First-principles data

Measurements on MgCr2O4 (Cmcm) find a bulk modulus of 185.4 GPa (with its pressure derivative fixed at 4, by x-ray diffraction under pressure). With revPBE+D3, we obtain for magnesium chromite in Cmcm a bulk modulus of 191 GPa.
Calculations on chalcopyrite zinc tin antimonide with r2SCAN yield a volume per atom of 31.5 Å³ per atom.
Measurements on NaF (Fm-3m) find a = 4.624 Å (rock salt). Calculations on rock-salt NaF in Fm-3m with revTPSS yield an a-axis length of 4.667 Å.
Measurements on Bi4Ge3O12 (I-43d) find an electronic permittivity of 4.335 (cubic eulytite, single crystal, 300 K, IR reflectivity). Calculations on BGO in I-43d with HSE06+D3 yield an ε_inf of 3.98.
In experiments on Sn2RbBr5 (I4/mcm), the optical gap is 3.2 eV (powder, optical spectroscopy). Calculations on Sn2RbBr5 in I4/mcm (on the r2SCAN+rVV10 structure) with PBE0 yield a theoretical minimum direct band gap of 3.93 eV.
Calculations on rutile ZnF2 in P42/mnm with HSE06+D3 (remark: the highest polar mode's) yield a zone-centre transverse optical phonon frequency of 387 cm-1.
With BLYP, we obtain for La5Si3 in I4/mcm a heat of formation of -0.52 eV per atom.
In experiments on HgCs2Se2 (Pbam), a = 8.185, b = 10.33, c = 4.711 Å (100 K, diffraction, on the paper's own axes). Calculations on HgCs2Se2 in Pbam with BEEF-vdW yield an a-axis length of 8.553 Å, a b of 10.722 Å and a unit-cell edge length c of 4.924 Å.
When PrScO3 (Pnma) is measured, the band gap is 4.74 eV. Calculations on perovskite praseodymium scandium oxide with HSE06+D3 (remark: 4f levels left out) yield a theoretical minimum direct band gap of 6.17 eV.
Measurements on KClO4 (Pnma) find a static permittivity of 5.9 (298 K, at 2 MHz). Calculations on KClO4 in Pnma with HSE06 yield an ε(0) of 6.9.
When RuAl (Pm-3m) is measured, the shear modulus is 106 GPa (polycrystal, experimental column of Table 8), the Young's modulus is 271 GPa (polycrystal, experimental column of Table 8) and the Poisson's ratio is 0.28 (polycrystal, experimental column of Table 8). Calculations on B2 ruthenium monoaluminide in Pm-3m with revPBE+D3 yield an aggregate shear modulus of 124 GPa, an isotropic modulus of elasticity E of 315 GPa, an effective isotropic Poisson ratio of 0.269, an elastic constant C11 of 356 GPa, an elastic constant C12 of 164 GPa and an elastic constant C13 of 164 GPa.
Calculations on full-Heusler SnHfNi2 in Fm-3m with r²SCAN+rVV10 yield an atomization energy per atom of 5.50 eV per atom.
In experiments on CsCl (Pm-3m), the band gap is 8.3 eV (CsCl type, mostly low-temperature values). With r²SCANh, we obtain for alpha-caesium chloride in Pm-3m (on the r2SCAN+rVV10 structure) a theoretical VBM–CBM gap of 6.60 eV.
Calculations on Na6Si3OS8 in P21/c with vdW-DF2 yield a volume per atom of 23.0 Å³ per atom.
Calculations on samarium orthochromite in Pnma with vdW-DF3-opt2 (remark: in its own antiferromagnetic order; 4f moments left out) yield a magnetic moment per atom of 0.00 Bohr magnetons per atom.
As measured, Y5Sn3 (P63/mcm) has a = 8.902, c = 6.536 Å (hexagonal, hP16). Calculations on Y5Sn3 in P63/mcm with r²SCAN+D4 yield an a-axis length of 8.936 Å and a unit-cell edge length c of 6.569 Å.
With r²SCAN0, we obtain for spinel ZnCr2S4 in Fd-3m a theoretical VBM–CBM gap of 2.72 eV.
In the lab, TiOBr (Pmmn) shows a band gap of 2.0 eV (single crystal, transmittance edge). With PBE0, we obtain for titanium(III) oxybromide in Pmmn a theoretical minimum direct band gap of 3.11 eV.
When Tb (P63/mmc) is measured, a = 3.6 Å (hexagonal). Calculations on hcp terbium metal with MS2 yield an a-axis length of 3.572 Å and a unit-cell edge length c of 5.576 Å.
Experimentally, GaSb (F-43m) has a highest zone-centre phonon of 226 cm⁻¹ (by Raman scattering, on a bulk sample). With MS2, we obtain for zincblende gallium(III) antimonide in F-43m (remark: without LO-TO splitting) a maximum zone-center phonon frequency (no LO-TO splitting) of 224 cm-1.
In the lab, CdLi2GeS4 (Pmn21) shows a volume of 21.10 Å³/atom (296 K, diffraction). Calculations on wurtzite-stannite CdLi2GeS4 with r²SCANh yield a volume per atom of 21.2 Å³ per atom.
When LaSi (Pnma) is measured, the formation enthalpy is -130 kJ/mol (298 K). Calculations on FeB-type LaSi in Pnma with optB86b-vdW yield a heat of formation of -0.76 eV per atom.
Calculations on Cs2W3O12Te in P63 with r²SCAN+rVV10 yield an elastic constant C33 of 59.3 GPa, an elastic constant C44 of 24.3 GPa and an elastic constant C66 of 51.3 GPa.
With optB86b-vdW, we obtain for famatinite-type Cu3SbSe4 an elastic constant C33 of 78.1 GPa, an elastic constant C44 of 26.6 GPa and an elastic constant C66 of 24.1 GPa.